PET-OMat-S (machine-learned potential) predicts that Ta<sub>2</sub>C (R-3m, rhombohedral) has an atomic volume of 14.1 Å³/atom. In the lab, Ta2C (P-3m1) shows a volume of 13.77 Å³/atom (293 K, diffraction).
PBEsol gives NbBiBa<sub>2</sub>O<sub>6</sub> (Fm-3m, cubic) (remark: doubtful) an effective mass of electrons of 0.92 m_0.
MACE-MPA-0 (machine-learned potential) predicts that Mn<sub>3</sub>NiTe<sub>4</sub> (C2/m, monoclinic) has a compression modulus of 40 GPa.
PBE gives marcasite-type FeSe<sub>2</sub> (+2% (010) biaxial strain, out-of-plane dimension fixed) a strain-induced change in total energy of 11.79 meV atom⁻¹ and an average in-plane stress (tensile positive) of 5.539 GPa.
PBEsol predicts that 4H-MnBaO<sub>3</sub> (+3% (11-20) biaxial strain, out-of-plane dimension fixed) (remark: not the ground state) has an effective mass of electrons of 0.72 m_0.
PBEsol gives Pd2GeSi (Pmn21) (-1% biaxial strain in the (100) plane) a density of states within about 0.2 eV of the Fermi energy of 0.237 states/eV per atom, a strain-induced change in total energy of 0.566 meV atom⁻¹ and an average in-plane stress (tensile positive) of -0.896 GPa.
PBE gives AlNbN<sub>2</sub> (P-3m1, trigonal) (remark: doubtful) a mean magnitude of the group velocity on the Fermi surface of 4.395 10⁵ m/s.
PET-MAD-S 1.6 (machine-learned potential) predicts that HfGeSi (Fdd2, orthorhombic) has a polycrystalline shear modulus in the Voigt-Reuss-Hill approximation of 82.81 GPa, a Young's modulus (Voigt–Reuss–Hill average) of 201.1 GPa, a ν<sub>H</sub> of 0.214, a longitudinal sound speed in the polycrystalline material of 4.983 km s⁻¹, a transverse acoustic velocity v<sub>T</sub> in polycrystalline form of 3.005 km s⁻¹ and an elastic Debye temperature θ<sub>D</sub> of 385.8 K.
PET-OMat-S (machine-learned potential) predicts that ordered Cd<sub>0.5</sub>Zn<sub>0.5</sub>S (R3m, rhombohedral) (under biaxial strain of -0.5% in the (10-10) plane) has a strain-induced change in total energy of 0.388 meV atom⁻¹ and an average in-plane stress (tensile positive) of -0.525 GPa.
PET-OMat-S (machine-learned potential) predicts that W<sub>2</sub>TaN<sub>3</sub> (I4/mmm, tetragonal) has a polycrystalline shear modulus in the Voigt-Reuss-Hill approximation of 81.74 GPa, a Young's modulus (Voigt–Reuss–Hill average) of 223.8 GPa, a c<sub>11</sub> of 583.1 GPa, a c<sub>12</sub> of 330.5 GPa, a c<sub>13</sub> of 174.0 GPa and a c<sub>33</sub> of 290.7 GPa.
PBEsol gives 21R-SiC (R3m, rhombohedral) (+4.5% uniaxial deformation along [0001], cell otherwise fixed) an effective mass of electrons of 0.53 m_0. As measured, unstrained SiC (phase not stated) has an electron mass of 0.6 m_e (mean value).
vdW-DF-C09 predicts that AlAg<sub>6</sub>Sb (Pmm2, orthorhombic) (+2% uniaxial deformation along [010], cell otherwise fixed) has a theoretical band gap of 0.00 eV.
PBEsol gives an ultrathin sheet of ordered Sn<sub>0.5</sub>Ge<sub>0.5</sub>Se<sub>1.25</sub>S<sub>0.75</sub> (-1.2% in-plane biaxial strain) an average nearest-neighbour interatomic distance of 2.498 Å, a thickness between the outermost atoms of 3.144 Å, a minimum distance from S to its nearest neighbors of 2.416 Å and a longest S bond length in the first coordination shell of 2.563 Å.
PBE+D3(BJ) gives Sn<sub>3</sub>S<sub>2</sub>Se<sub>4</sub> (C2/m, monoclinic) (C2/m-type order, 33% pairs of dissimilar atoms) an atomic volume of 24.6 Å³/atom.
PET-OMat-S (machine-learned potential) gives NiZrSi<sub>4</sub> (R-3m, rhombohedral) a polycrystalline shear modulus in the Voigt-Reuss-Hill approximation of 63.01 GPa, a Young's modulus (Voigt–Reuss–Hill average) of 161.1 GPa, a c<sub>11</sub> of 193.9 GPa, a c<sub>12</sub> of 97.14 GPa, a c<sub>13</sub> of 63.20 GPa and a c<sub>33</sub> of 259.4 GPa.
PBEsol predicts that rutile (TiO<sub>2</sub>) (uniaxial strain ε = +4.5% along [110]) has a minimum optical phonon frequency ω<sub>min</sub> at the Γ point (imaginary modes negative) of -213.0 cm-1, a mean electronic dielectric constant ε<sub>∞</sub> of 7.827 and a long-wavelength index of refraction (isotropic average) of 2.798. Experiment gives unstrained TiO2 (rutile, P42/mnm) an electronic permittivity of 7.33 (low temperature) and a refractive index of 2.71 (at 500 nm).
SevenNet-0 (machine-learned potential) predicts that AlNbO4 (Pbcn) has a polycrystalline shear modulus in the Voigt-Reuss-Hill approximation of 96.24 GPa, a Young's modulus (Voigt–Reuss–Hill average) of 252.6 GPa, a ν<sub>H</sub> of 0.312, a longitudinal sound speed in the polycrystalline material of 8.481 km s⁻¹, a transverse acoustic velocity v<sub>T</sub> in polycrystalline form of 4.432 km s⁻¹ and an elastic Debye temperature θ<sub>D</sub> of 676.6 K.
revPBE gives an ultrathin sheet of NbTeSe a density of states within about 0.2 eV of the Fermi energy of 1.008 states/eV per atom.
SevenNet-l3i5 (machine-learned potential) predicts that TiPbO<sub>2</sub>Te (Pmm2, orthorhombic) has an atomic volume of 21.6 Å³/atom.
GW (G₀W₀@LDA) predicts that ZnO (F-43m, cubic) has a theoretical minimum direct band gap of 2.230 eV. Experimentally, it has a band gap of 3.27 eV (zinc blende).
r²SCAN gives Pd<sub>3</sub>Pt<sub>4</sub>CoSi<sub>8</sub> (Pm, monoclinic) (uniaxial strain ε = +1.2% along [100]) a lattice parameter a of 5.586 Å, a cell parameter along the b axis of 3.494 Å, a cell parameter along the c axis of 11.95 Å, a D<sub>calc</sub> of 9.850 g/cm³, an average nearest-neighbour interatomic distance of 2.385 Å and a minimum distance from Si to its nearest neighbors of 2.307 Å.
PBE predicts that an ultrathin sheet of SnTiSe<sub>4</sub> (+2% in-plane biaxial strain) has a theoretical band gap of 0.00 eV.
PBEsol gives InTe (I4/mcm, tetragonal) a lattice parameter a of 8.303 Å, a cell parameter along the c axis of 7.029 Å, a D<sub>calc</sub> of 6.646 g/cm³ and an average nearest-neighbour interatomic distance of 2.991 Å. In experiments on InTe (I4/mcm), a = 8.437, c = 7.139 Å (TlSe type, tetragonal) and the density is 6.29 g/cm³ (tetragonal).
HSE06@PBE gives GdFeO3-type ZrBaS<sub>3</sub> (-4.5% (010) biaxial strain, out-of-plane dimension fixed) a theoretical band gap of 1.80 eV. As measured, unstrained ZrBaS3 (distorted perovskite, Pnma) has a band gap of 1.81 eV (ceramic, 300 K, photoluminescence).
HSE06 predicts that ordered In<sub>0.25</sub>Al<sub>0.75</sub>N (P3m1, trigonal) has a theoretical band gap of 2.55 eV.
LDA predicts that spinel Cr<sub>2</sub>ZnSe<sub>4</sub> has a magnetization M of 0.85 μB per atom. In experiments on it, the saturation moment per atom is 0.8571 μB (spinel, 2 K, magnetisation).
PBEsol gives CdP<sub>4</sub> (P2<sub>1</sub>/c, monoclinic) an elastic Debye temperature θ<sub>D</sub> of 337.4 K.
LDA gives FeMnCr<sub>2</sub> (P4/mmm, tetragonal) a magnetization M of 0.59 μB per atom.
LDA predicts that rhombohedral WS<sub>2</sub> has a formation energy per atom of -1.03 eV/atom. As measured, WS2 (P63/mmc) has a formation enthalpy of -62 kcal/mol (298 K).
PBEsol predicts that RhCo (R-3m) (-0.8% uniaxial strain along [0001]) has an atomic volume of 12.2 Å³/atom.
CHGNet 0.3.0 (machine-learned potential) predicts that marcasite-type RuP<sub>2</sub> (under biaxial strain of +3% in the (100) plane) (remark: doubtful: it relaxed to a cell whose proportions differ from the given one's by over 8%) has a minimum optical phonon frequency ω<sub>min</sub> at the Γ point (imaginary modes negative) of -87.41 cm-1.
PBE+U predicts that Mn<sub>2</sub>La<sub>2</sub>GeO<sub>9</sub> (C2/m, monoclinic) has a largest local spin magnetic moment μ<sub>spin</sub> of 3.140 μB.